Computed values

According to GFN1-xTB (tight binding), GaAl3As3P (space group R3m) has a volume of 22 Å^3/atom. At the PBE level, Ca2TiSiO6 (space group P4/mmm) shows a volume of 11 Å^3/atom. In experiments on Ca2TiSiO6 (Fm-3m), the volume is 10.17 Å³/atom (diffraction). According to LDA, rutile GeO2 (space group P42/mnm) (at 16 GPa) has a volume of 9 Å^3/atom. When GeO2 (P42/mnm) at ambient pressure is measured, the volume is 9.22 Å³/atom (diffraction). At the SevenNet-0 (machine-learned potential) level, RbLiMgF4 (space group P4/mmm) shows a volume of 16 Å^3/atom. According to PET-OMAD-S (machine-learned potential), Ge3C (space group P3m1) ((10-10) in-plane biaxial strain of +1.2%) has a volume of 17 Å^3/atom. At the CHGNet 0.3.0 (machine-learned potential) level, NaRb3H4 (space group Pmmm) (+0.5% uniaxial strain along [010]) shows a volume of 24 Å^3/atom. According to PET-OMAD-S (machine-learned potential), TaNbAsP (space group Pmm2) (-0.8% uniaxial strain along [010]) has a volume of 16 Å^3/atom. At the PBE level, BaCdSn2 (space group Amm2) shows a volume of 36 Å^3/atom.